## gamma-Nb4N3 in I4/mmm, Ag substituting for Nb (5-fold site), 1 in 20
r²SCAN results
lattice parameter along the a axis: 4.414 Å
lattice parameter c: 8.607 Å
⟨d⟩ from the doped site to its 5 NNs: 2.471 Å
per-atom volume change ΔV/V0: 0.748 %

## barium zirconate in I4/mcm, #140, Au substituting for Zr (Au_Zr), 1 of 8 replaced
PBEsol results
lattice parameter along the a axis: 5.909 Å
lattice parameter c: 8.309 Å
⟨d⟩ from the doped site to its 6 NNs: 2.088 Å
per-atom volume change ΔV/V0: -0.445 %

## A-lanthanum oxide
HSE06 results
lattice parameter along the a axis: 3.919 Å
lattice parameter c: 6.139 Å
ρ: 6.626 g/cm³
mean nearest-neighbour distance: 2.430 Å
average distance d_avg from La to the 7 nearest atoms: 2.527 Å
experimental value: a = 3.945, c = 6.151 Å (hexagonal), density 6.51 g/cm³ (theoretical full density)

## stibioclaudetite (SbAsO3)
r2SCAN+D3(BJ) results
lattice parameter along the a axis: 4.569 Å
b lattice parameter: 13.04 Å
lattice parameter c: 6.752 Å
experimental value: a = 4.58, b = 13.16 Å (X-ray diffraction, on the paper's own axes)

## Ta2MoPd in P4/mmm
r²SCAN results
lattice parameter along the a axis: 3.255 Å
lattice parameter c: 6.263 Å

## La8As3PS4 in R-3m, #166, N substituting for S (N_S) (site 2 of 2), 1 of 8 replaced
r²SCAN results
lattice parameter along the a axis: 8.508 Å
lattice parameter c: 20.63 Å
⟨d⟩ from the doped site to its 6 NNs: 2.788 Å
per-atom volume change ΔV/V0: -1.835 %

## FeAs4 in C2/m, #12, Se substituting for As (Se_As) (next to 3 As and 1 Fe), 1 of 24 replaced
r²SCAN results
lattice parameter along the a axis: 10.31 Å
b lattice parameter: 3.769 Å
lattice parameter c: 4.964 Å
⟨d⟩ from the doped site to its 4 NNs: 2.518 Å
per-atom volume change ΔV/V0: 0.756 %

## wurtzite cadmium selenide in P6_3mc, #186, Sn substituting for Se (Sn_Se), 1 of 18 replaced
r²SCAN results
lattice parameter along the a axis: 4.369 Å
lattice parameter c: 7.087 Å
⟨d⟩ from the doped site to its 4 NNs: 2.804 Å
per-atom volume change ΔV/V0: 1.454 %

## AgCrTiS4 in I212121
PBEsol results
lattice parameter along the a axis: 7.136 Å
b lattice parameter: 7.232 Å
lattice parameter c: 9.987 Å

## Zr2WTi2C5 in R3m, #160, Hf substituting for Zr (Hf_Zr) (site 1 of 2), 1 of 8 replaced
r²SCAN results
lattice parameter along the a axis: 3.170 Å
lattice parameter c: 38.83 Å
⟨d⟩ from the doped site to its 6 NNs: 2.289 Å
per-atom volume change ΔV/V0: -0.237 %

## Hf2AlGe4 in P-4m2, #115, Zn substituting for Al (Zn_Al), 12.5% Zn substitution
r²SCAN results
lattice parameter along the a axis: 3.744 Å
lattice parameter c: 9.278 Å
⟨d⟩ from the doped site to its 4 NNs: 2.470 Å
per-atom volume change ΔV/V0: -0.224 %

## Cd2SnSi2O8 in C2/m, #12, F substituting for O (F_O) (site 2 of 4), 1 of 16 replaced
r²SCAN results
lattice parameter along the a axis: 13.43 Å
b lattice parameter: 3.050 Å
lattice parameter c: 10.41 Å
⟨dNN⟩ at the dopant site: 1.625 Å
per-atom volume change ΔV/V0: 2.412 %

## SnZrGe2O7 in C2, #5
HSE06 results
lattice parameter along the a axis: 7.203 Å
b lattice parameter: 8.810 Å
lattice parameter c: 4.862 Å

## ZrPd7As2 in I4/mmm, #139, Ta substituting for Zr (Ta_Zr), 1 of 5 replaced
r²SCAN results
lattice parameter along the a axis: 4.049 Å
lattice parameter c: 20.06 Å
⟨d⟩ from the doped site to its 12 NNs: 2.793 Å
per-atom volume change ΔV/V0: -0.325 %

## Ti3TaRu2 in P4/mmm, #123, Mo substituting for Ta (Mo_Ta), 1 of 4 replaced
r²SCAN results
lattice parameter along the a axis: 3.072 Å
lattice parameter c: 9.706 Å
⟨d⟩ from the doped site to its 14 NNs: 2.959 Å
per-atom volume change ΔV/V0: -0.860 %

## EuCoGe3 in I4mm
PBEsol results
lattice parameter along the a axis: 4.242 Å
lattice parameter c: 9.773 Å
experimental value: a = 4.319, c = 9.885 Å (BaNiSn3-type tetragonal, single crystal, x-ray diffraction)